Calculations on Al₂PAs (space group R3m, rhombohedral) with PET-OMat-S (machine-learned potential) yield a formation energy from the elements of -0.55 eV per atom.

With MACE-MPA-0 (machine-learned potential), we obtain for In4YSc3N8 (space group P3m1) a formation energy from the elements of -0.80 eV per atom.

With r2SCAN meta-GGA, we obtain for WC (tungsten carbide) (space group P6₃mc, hexagonal) (remark: doubtful: it includes the strain energy of another functional's geometry) a formation energy from the elements of 0.39 eV per atom. In experiments on WC (α, P-6m2), the formation enthalpy is -40 kJ/mol (single crystal).

With MACE-MPA-0 (machine-learned potential), we obtain for KLaHfPbO6 (space group F-43m) a formation energy from the elements of -2.47 eV per atom.

Calculations on LaLuO₃ (lanthanum lutetium oxide) (space group P3m1, trigonal) with DFT (PBE) yield a formation energy from the elements of -3.36 eV per atom.

Calculations on HfZr₄O₁₀ (space group R3̄m, rhombohedral) with DFT (PBEsol) yield a formation energy from the elements of -3.48 eV per atom.

Calculations on TaNbMoP₃ (space group R3, rhombohedral) with DFT (PBE) yield a formation energy from the elements of -0.87 eV per atom.

With PBE+U, we obtain for Ba2MnB6O12 (space group R-3) a formation energy from the elements of -2.96 eV per atom.

Calculations on Ga4PSb3 (space group Amm2) with PW91 (remark: doubtful: it includes the strain energy of another functional's geometry) yield a formation energy from the elements of -0.19 eV per atom.

With MS2, we obtain for LiNbO₃ (lithium niobate) (space group Pnma, orthorhombic) (remark: doubtful: it includes the strain energy of another functional's geometry) a formation energy from the elements of -2.51 eV per atom. Measurements on LiNbO3 (hexagonal, R3c) find a formation enthalpy of -1365.2 kJ/mol (298 K).

Calculations on Rb2TeCl3I3 (space group R3m) with DFT (PBE) (remark: doubtful: it includes the strain energy of another functional's geometry) yield a formation energy from the elements of -1.32 eV per atom.

With DFT (PBEsol), we obtain for Pb2SbBr (space group P3m1) a formation energy from the elements of -0.34 eV per atom.

With SCAN, we obtain for ZrSi₂O₆ (space group C222, orthorhombic) (remark: doubtful: it includes the strain energy of another functional's geometry) a formation energy from the elements of -3.20 eV per atom.

Calculations on CdPb₃TeSe₃ (space group Cm, monoclinic) with optB88-vdW (remark: doubtful: it includes the strain energy of another functional's geometry) yield a formation energy from the elements of -0.49 eV per atom.

With DFT (PBEsol), we obtain for Nb₂IrCo₅ (space group Amm2, orthorhombic) a formation energy from the elements of -0.29 eV per atom.

Calculations on H₄NBr phase IV with DFT (PBEsol) yield a formation energy from the elements of -0.66 eV per atom. When H4NBr (solid, Pm-3m) is measured, the formation enthalpy is -270.8 kJ/mol (298 K).

With DFT (PBE), we obtain for InGa₂AlAs₄ (space group R3m, rhombohedral) a formation energy from the elements of -0.33 eV per atom.

With MACE-MPA-0 (machine-learned potential), we obtain for AlAs (space group Pa-3) a formation energy from the elements of -0.34 eV per atom. Measurements on AlAs (F-43m) find a formation enthalpy of -120 kJ/mol (298 K, thermochemical tables).

With DFT (PBEsol), we obtain for Ga4NPAs2 (space group P-42m) a formation energy from the elements of -0.22 eV per atom.

With DFT (PBEsol), we obtain for CoNiSbI (space group P3m1, trigonal) a formation energy from the elements of 0.00 eV per atom.

With DFT (PBEsol), we obtain for ZnTe (zinc telluride) (space group R3m, rhombohedral) a formation energy from the elements of -0.40 eV per atom. Measurements on ZnTe (F-43m) find a formation enthalpy of -30 kcal/mol (298 K).

Calculations on KCoO₂ (space group I4̄2d, tetragonal) with DFT-LDA (remark: doubtful: it includes the strain energy of another functional's geometry) yield a formation energy from the elements of -1.42 eV per atom.

Calculations on SnSTe (space group P6̄m2, hexagonal) with PET-OMat-S (machine-learned potential) (remark: doubtful: it includes the strain energy of another functional's geometry) yield a formation energy from the elements of 0.03 eV per atom.

Calculations on Pb₃GeSi₆ (space group R3m, rhombohedral) with RPBE (remark: doubtful: it includes the strain energy of another functional's geometry) yield a formation energy from the elements of 0.37 eV per atom.

With MACE-MPA-0 (machine-learned potential), we obtain for PtPdNi₂ (space group R3m, rhombohedral) a formation energy from the elements of 0.03 eV per atom.

With PET-MAD-S 1.6 (machine-learned potential), we obtain for YB4 (space group P4/mbm) a formation energy from the elements of -0.68 eV per atom. Experiment gives it a formation enthalpy of -261.7 kJ/mol (UB4 type, 298 K, reaction calorimetry with Pt).

With MACE-MPA-0 (machine-learned potential), we obtain for Ni₆BC₂ (space group P6̄2m, hexagonal) a formation energy from the elements of 0.17 eV per atom.

With PET-MAD-S 1.6 (machine-learned potential), we obtain for ScAlN₂ (space group P3m1, trigonal) a formation energy from the elements of -1.70 eV per atom.

With DFT (PBEsol), we obtain for KScHf2O6 (space group Pmm2) a formation energy from the elements of -3.22 eV per atom.

With DFT (PBE), we obtain for ZrGeN2 (space group P4/mmm) (remark: doubtful: it includes the strain energy of another functional's geometry) a formation energy from the elements of -0.50 eV per atom.

Calculations on Ga₂NP (space group P6̄m2, hexagonal) with PET-OMat-S (machine-learned potential) (remark: doubtful: it includes the strain energy of another functional's geometry) yield a formation energy from the elements of 0.41 eV per atom.

Calculations on SrPbTi2O6 (space group I4mm) with DFT (PBE) yield a formation energy from the elements of -2.74 eV per atom.